Calculated properties

Q: What does r²SCAN give for Ga6Sn in P4/nbm?
A: The volume is 19.6 Å³ per atom.

Q: What does MACE-MPA-0 (machine-learned potential) give for Zr2Nb9 in C2/m?
A: The volume is 19.1 Å³ per atom.

Task: estimate the r²SCAN result for CsBr2 in I4/mmm.
Answer: volume 45.2 Å³ per atom

Task: estimate the GGA-PBEsol result for Mg2Ge2PSbAs2 in C2.
Answer: volume 25.4 Å³ per atom

Q: What does PET-OMat-S (machine-learned potential) give for UMoB4 in Cmmm?
A: The volume is 10.4 Å³ per atom.

Task: estimate the LDA result for MgGeSbAs in I2_12_12_1.
Answer: volume 26.8 Å³ per atom

Task: estimate the r2SCAN+D3(BJ) result for Al5GaTe6 in Cm.
Answer: volume 31.2 Å³ per atom

Task: estimate the PET-MAD-S 1.6 (machine-learned potential) result for 2H-gold.
Answer: volume 17.9 Å³ per atom
When it is measured, the volume is 17.77 Å³/atom (diffraction).